With LDA, we obtain for Hf2ZrMoN4 in P3m1, trigonal a density of states within about 0.4 eV of the Fermi level of 0.408 states/eV per atom.
With SevenNet-0 (machine-learned potential), we obtain for Au3Ag4In5 in Cm, monoclinic (-1.5% biaxial strain parallel to (010)) an energy relative to the unstrained cell of 2.167 meV/atom and a mean in-plane stress, positive in tension of -1.092 GPa.
Calculations on HfTi3Si8 in Amm2, orthorhombic (+2.25% shear, axes [100] and [010]) with r²SCAN+rVV10 yield a density of states within about 0.4 eV of the Fermi level of 0.260 states/eV per atom.
With r2SCAN, we obtain for Pb8S7Se in P2/m, monoclinic a volume of 27 Å³ per atom.
Calculations on HfMoSi2 in Pmm2, orthorhombic with LDA yield a transverse speed of sound in a polycrystal of 2.922 km/s and an elastic Debye temperature of 390.2 K.
Calculations on Sn3Ge2SiN8 in Pm (-0.75% uniaxial strain along [100]) with RPBE yield a mean electron effective mass of 0.20 electron masses.
Calculations on ZnTe in F-43m with PBEsol yield a volume of 28 Å³ per atom. Experimentally, ZnTe (F-43m) has a volume of 28.22 Å³/atom (diffraction).
With PBE, we obtain for K2TiMoO6 in P4/mmm, tetragonal a volume of 12 Å³ per atom.